{"compound": "ZnMoO4", "space_group": "P2/c", "method": "HSE06 hybrid DFT", "cell parameter a [Å]": 4.700, "b-axis length [Å]": 5.781, "unit-cell parameter c [Å]": 4.854, "density [g/cc]": 5.674, "avg. NN distance rNN [Å]": 1.837, "lattice parameter β (conventional cell) [deg]": 90.53, "experimental value": "a = 4.698, b = 5.738, c = 4.896 Å (single crystal, 293 K, single-crystal X-ray diffraction, on the paper's own axes); ZnMoO4 (P-1): density 4.34 g/cm³"}